VSiC₂ in P3m1, #156, phosphorus substituting for carbon (next to 1 Si and 3 V), 25% P doping / rSCAN / density of states within about 0.4 eV of the Fermi level 0.450 states/eV per atom / spin polarisation near the Fermi level 27.61 % / net spin moment of the cell 2.267 μB / largest spin moment on one atom 1.086 μB
AlBN₂ (010) surface in Cm, #8, slab thickness = 6.7 Å / DFT (LDA) / electron affinity 3.23 eV
ordered Sr₀.₅Ca₀.₅CuO₂ in P4/mmm, #123, neutral missing copper atom, supercell size: 32 atoms / DFT (PBE) / mean outward shift of the defect site's first shell of neighbours 0.133 Å / largest shift of a host atom 0.134 Å
ZrSi2 in Cmcm, (001) surface, 5.5 Å film / DFT (PBEsol) / mean distance to the nearest neighbour 2.528 Å / distance between the film's outermost nuclei 3.808 Å / shortest distance between two atoms 2.373 Å
YPtCd in I4mm, #107 / DFT (PBEsol) / density of states within about 0.2 eV of the Fermi level 0.380 states/eV per atom / mean Fermi velocity 5.691 10⁵ m/s / shear modulus (Hill average) 33.85 GPa / Young's modulus (Hill average) 91.47 GPa / elastic constant C11 131.1 GPa / elastic constant C12 93.33 GPa
rock-salt InN (110) surface in Fm3̄m, #225, slab thickness = 9.8 Å / DFT (PBEsol) / mean distance to the nearest neighbour 2.246 Å / distance between the film's outermost nuclei 8.150 Å / shortest distance between two atoms 2.192 Å
3R-NbSe₂ in R3m, #160, two-dimensional crystal, thickness 1 layer / DFT (r2SCAN) (remark: doubtful: it includes the strain energy of another functional's geometry) / energy of formation -0.97 eV per atom
AuCu₄ (101̄1) surface in R3̄m, #166, slab thickness = 4.6 Å / DFT (LDA) / computed band gap 0.00 eV
Mo₃SeS₅, two-dimensional crystal / DFT (PBE) / energy of formation -0.85 eV per atom
trirutile Li₂TiF₆ (001) surface, slab thickness = 4.5 Å / DFT (PBEsol) / electron affinity 3.60 eV
scheelite-type HfGeO₄ (001) surface, slab thickness = 10.5 Å / DFT (PBE) / electron affinity 3.96 eV
AgCd in Pm-3m, (110) surface, 7.0 Å film / r²SCAN+D3(BJ) (remark: doubtful) / density of states within about 0.2 eV of the Fermi level 0.351 states/eV per atom
Ga₂AlN₃ in Cmc2₁, #36, neutral missing nitrogen atom (site 2 of 3), supercell size: 24 atoms / r²SCAN+rVV10 (remark: doubtful) / net spin moment of the cell 0.311 μB / largest spin moment on one atom 0.067 μB
ilmenite ZnSnO₃ / DFT (r2SCAN) / computed band gap 1.91 eV [experiment: optical gap = 3.7 eV (at an unstated temperature, by optical absorption)]
SiC in P6̄m2, #187, two-dimensional crystal, 2-layer stack / HSE06@PBE (remark: doubtful) / ionization potential 5.27 eV [experiment: SiC (cubic, F-43m): ionisation energy = 7 eV (photoemission threshold)]
BiSbTe₃ in R3m, #160, two-dimensional crystal, thickness 1 layer / DFT (LDA) / electron affinity 4.50 eV
ordered Ga₀.₂Al₀.₈Sb in R3m, #160, neutral missing gallium atom, supercell size: 40 atoms, reference: pure elements / DFT (LDA) (remark: doubtful: it includes the strain energy of another functional's geometry) / defect formation energy 2.55 eV
Al₃N₂As in P3m1, #156 / DFT (PBEsol) / density of states within about 0.2 eV of the Fermi level 0.192 states/eV per atom
CuO in P42/mmc, (101) surface, 5.1 Å film / DFT (LDA) / surface energy 0.86 J/m²
TaS2, I substituting for S in a sheet, 1 in 24 / DFT (PBEsol) / density of states within about 0.4 eV of the Fermi level 0.524 states/eV per atom
ordered CoAl₀.₇₅Ga₀.₂₅ in Im3̄m, #229 / DFT (PBE) / energy of formation -0.51 eV per atom
Cd₆Se₃Te₂S in Cm, #8 / PET-OMAD-S (machine-learned potential) / shear modulus (Hill average) 14.24 GPa / Young's modulus (Hill average) 38.85 GPa / highest zone-centre vibration of the computed cell 264.6 cm⁻¹ / energy of mixing from Cd2SeTe and Cd2SeS in the R3m structure -0.605 meV/atom
ordered Ge₀.₅Si₀.₅O₂ (110) surface in I4₁md, #109, slab thickness = 4.3 Å / RPBE / computed band gap 2.76 eV
YNbO₄ in P2/c, #13 / PBE0@PBE / computed band gap 6.11 eV [experiment: YNbO4 (C2/c): optical gap = 4.4 eV (luminescence excitation spectrum)]